When Co3Ni3W2 (Amm2, #38) (using the W2Rh3Co3 cell parameters) is calculated with GGA-PBEsol, the mean distance to the nearest neighbour is 2.588 Å and the mean distance from the Ni site to its 12 nearest neighbours is 2.618 Å.
We ran PET-OMat-S (machine-learned potential) on WS3 (P-421m) (remark: doubtful: it includes the strain energy of another functional's geometry) and found that its energy relative to the P4/nmm structure is -145.9 meV/atom.
When HfNbN2 (P-6m2) is calculated with GGA-PBE, the density is 9.472 g/cm³, the mean distance to the nearest neighbour is 2.134 Å, the lattice constant a is 3.697 Å, the lattice constant c is 4.436 Å and the mean distance from the Nb site to its 5 nearest neighbours is 2.168 Å.
When CdMg2S4Zn (I-42m, #121) is calculated with GGA-PBE, the elastic constant C13 is 49.71 GPa, the elastic constant C33 is 72.42 GPa, the elastic constant C44 is 30.95 GPa, the Poisson's ratio (Hill average) is 0.335, the longitudinal speed of sound in a polycrystal is 5.215 km/s and the transverse speed of sound in a polycrystal is 2.597 km/s.
We ran GGA-PBE on Ge3O8Si (C2, #5) (+1% uniaxial strain parallel to [100]) (remark: doubtful) and found that its hole mass (harmonic mean over directions) is 2.916 m_e.
We ran BLYP on MnSeTe3Zn3 (Amm2, #38) (at 4 GPa) and found that its largest spin moment on one atom is 4.126 μB.
We ran r²SCAN+rVV10 on MoO8TaV (P1, #1) (P1 ordered phase, 80% dissimilar pairs) and found that its volume is 13 Å³/atom.
We ran GGA-PBE on HfSe2SnTe2 (C2, #5) (remark: without LO-TO splitting) and found that its top optical phonon is 226 cm-1.
We ran MACE-MPA-0 (machine-learned potential) on L12 Ir3Zr (Pm-3m, #221) and found that its lowest optical phonon at the zone centre (negative if imaginary) is 99.81 cm⁻¹.
We ran GGA-PBE on a nanosheet of Sb2Se2Te (+2.25% in-plane uniaxial strain perpendicular to the shortest lattice vector, other dimensions fixed) and found that its ionization energy is 5.6 eV.
When CGe2Si (R3m, #160) is calculated with GGA-PBEsol, the calculated band gap is 0.0 eV.
We ran HSEsol on Ca2HfO6Zr (Fm-3m, #225) and found that its calculated band gap is 5.0 eV.
We ran GFN1-xTB (tight binding) on AlGaIn6N8 (P3m1, #156) (-1.5% (0001) biaxial strain) and found that its energy relative to the unstrained cell is 3.493 meV/atom and its mean in-plane stress, positive in tension is -2.368 GPa.
We ran DFT-LDA on AlN4Y3 (P3m1, #156) (remark: doubtful: it includes the strain energy of another functional's geometry) and found that its energy of formation is -1.6 eV/atom.
We ran GGA-PBE on NbO10Ta3 (Pm, #6) (under +3% shear between [100] and [010]) and found that its hole mass (harmonic mean over directions) is 2.132 m_e, its energy relative to the unstrained cell is 2.320 meV/atom and its shear stress is 1.740 GPa.
We ran MACE-MPA-0 (machine-learned potential) on CGePbSn (P3m1, #156) and found that its energy of formation is 0.6 eV/atom.
When Sr2HfZrO6 (I4/m) (-2% biaxial strain in the (110) plane) is calculated with GGA-PBE, the lattice constant c is 8.205 Å, the density is 6.566 g/cm³, the mean distance to the nearest neighbour is 2.171 Å, the shortest distance from Zr to its first shell of neighbours is 2.055 Å, the longest distance from Zr to its first shell of neighbours is 2.130 Å and the strain normal to the (110) plane is 1.182 %.
We ran MACE-MPA-0 (machine-learned potential) on Ca2FeMoBi4 (P-4m2) and found that its energy of formation is -0.1 eV/atom.
We ran SevenNet-l3i5 (machine-learned potential) on AlGaP2 (P3m1, #156) (+2.4% (11-20) biaxial strain) and found that its energy relative to the unstrained cell is 11.68 meV/atom and its mean in-plane stress, positive in tension is 3.667 GPa.
We ran GGA-PBEsol on AlGa3O6 (Cm, #8) (-1% (010) biaxial strain) and found that its mean electron mass is 0.28 m_e.
When Ge2Si (I-4m2, #119) (-2% (110) biaxial strain) is calculated with r2SCAN meta-GGA, the lowest optical phonon at the zone centre (negative if imaginary) is 85.62 cm⁻¹.
We ran GGA-PBE on AlCoNbRu (P4mm, #99) and found that its volume is 14 Å³/atom.
When hexagonal CsMgCl3 (P63/mmc) (+1% biaxial strain in the (0001) plane) is calculated with PBEsol+D3(BJ), the volume is 26 Å³/atom.
We ran GGA-PBE on O6PbSn2Sr (I-42m, #121) (-2% uniaxial strain parallel to [001]) and found that its energy relative to the unstrained cell is 3.597 meV/atom and its uniaxial stress, positive in tension is -4.202 GPa.
When TiTaO4 (P-4m2) is calculated with DFT-LDA, the net moment is 0.1 μB/atom.
We ran GGA-PBEsol on AgCsO (I4/mmm, #139) (initial symmetry I4/m) and found that its energy of formation is -0.8 eV/atom.
When rock-salt titanium monocarbide is calculated with r2SCAN meta-GGA, the density of states within about 0.2 eV of the Fermi level is 0.129 states/eV per atom.
When cubic double perovskite barium yttrium niobate (+1% (111) biaxial strain) is calculated with PET-MAD-S 1.6+D3(BJ) (machine-learned potential), the volume is 15 Å³/atom. When unstrained Ba2YNbO6 (Fm-3m) is measured, the volume is 14.99 Å³/atom (diffraction).
We ran LDA+U on Bi2MnSe4 (C2/m, #12) (-1.5% (001) biaxial strain) and found that its largest spin moment on one atom is 4.422 μB. Experimentally, unstrained Bi2MnSe4 (C2/m) has an ordered moment of 3.45 μB (single crystal, for Mn, 4.2 K, single-crystal neutron diffraction).
We ran r2SCAN meta-GGA on PaN (Fm-3m) and found that its density of states within about 0.2 eV of the Fermi level is 0.579 states/eV per atom, its shear modulus (Hill average) is 98.67 GPa, its Young's modulus (Hill average) is 259.4 GPa, its elastic constant C11 is 436.7 GPa, its elastic constant C12 is 131.5 GPa and its elastic constant C44 is 73.15 GPa.
When γ-CuTi (-1% (100) biaxial strain) is calculated with GGA-PBEsol, the lattice constant c is 5.784 Å, the density is 6.719 g/cm³, the mean distance to the nearest neighbour is 2.565 Å, the shortest distance from Ti to its first shell of neighbours is 2.601 Å and the strain normal to the (100) plane is 1.258 %. Measurements on unstrained CuTi (B11, P4/nmm) find a = 3.12, c = 5.92 Å. Measurements on unstrained CuTi (amorphous) find a density of 6.25 g/cm³.
When Ge2Hf3 (P4/mbm, #127) is calculated with DFT-LDA, the density of states within about 0.2 eV of the Fermi level is 0.714 states/eV per atom.